Crystal; Space group; Case; measured; Theory; Remark; Volume [Å³/atom]
InScN₂; Cmmm; -; -; DFT-PBEsol; -; 11.9
NaO₃ (sodium ozonide); Imm2; -; volume 13.33 Å³/atom (diffraction); DFT-r2SCAN; -; 12.3
Au₄Ti; I4/m; -0.75% uniaxial strain along [100]; -; DFT-r2SCAN; -; 16.9
Co₄Ca₂B₄ON; Cmmm; +2.4% uniaxial strain along [100]; -; DFT-HSE06; -; 10.2
AgAu; Fd3̄m; -; -; DFT-r2SCAN; -; 17.4
MgSc₂CSn; P4/mmm; -; -; HISS; -; 17.9
ZnHg₃Se₂Te₂; R3m; -; -; Stillinger-Weber (force field); -; 29.5
Rb₄CsCl₅; Immm; -; -; r2SCAN+D4; -; 37.1
In2PN; P3m1; -; -; PET-MAD-S 1.6 (machine-learned potential); -; 20.2
Au₃AsS₄; Pmn2₁; -; -; DFT-HSE06; doubtful: it relaxed to a cell whose proportions differ from the given one's by over 8%; 28.6
MoVSi₄C₆; P3m1; -; -; HISS; -; 10.7
Ag₂KRbSe₂; P3̄m1; -; -; DFT (LDA); -; 26.3
chalcostibite copper antimony disulfide; -; -2.4% biaxial strain in the (100) plane; unstrained CuSbS2 (Pnma): volume 20.70 Å³/atom (diffraction); DFT-r2SCAN; -; 20.2
open-framework silicon (Si24); -; -0.5% biaxial strain in the (010) plane; unstrained Si (Fd-3m): volume 20.02 Å³/atom (diffraction); DFT-PBEsol; -; 21.4
Sn₂Pd₃Ag₂; R3m; -; -; OFR2; -; 17.9
NiAs-type SnCu; P63/mmc; +2.4% biaxial strain in the (10-10) plane; unstrained SnCu (P63/mmc): volume 19.33 Å³/atom (diffraction); DFT-HSE06; -; 19.4